Computed values

At the rev-vdW-DF2 level, B2 AuEr shows a cell length a of 3.535 angstrom. Experiment gives it a = 3.535 Å (CsCl type, 298 K).

According to rVV10, BaMgF4 (Cmc21) has a cell length a of 4.151 angstrom, a unit cell dimension b of 14.561 angstrom and a c of 5.864 angstrom. Measurements on it find a = 4.121, b = 14.488, c = 5.815 Å (150 K, diffraction, on the paper's own axes).

At the r²SCAN+rVV10 level, rocksalt LaN shows a cell length a of 5.290 angstrom. When it is measured, a = 5.28 Å (rock-salt).

According to SCAN, NTi has a cell length a of 4.225 angstrom. Experiment gives NTi (Fm-3m) a = 4.234 Å (rock salt (B1), powder, X-ray diffraction).